Computed values

Task: estimate the r²SCAN result for cesium manganese iodide (CsMnI3) in P63/mmc (+1% biaxial strain in the (0001) plane).
Answer: V/N 42 A^3/atom
Measurements on unstrained CsMnI3 (P63/mmc) find a volume of 40.42 Å³/atom (diffraction).

Task: estimate the PBEsol result for cinnabar cadmium telluride in P3121.
Answer: formation energy per atom -0.3 eV atom⁻¹
Experiment gives CdTe (zincblende, F-43m) a formation enthalpy of -100 kJ/mol.